Calculated properties

## YbNiO3 [P21/c]
derived from a Pourbaix diagram (r2SCAN+U, with tabulated energies of ions and oxides) results
maximum Pourbaix decomposition energy per Ni atom at pH 0 from 1.23 to 1.8 V: 2.68 eV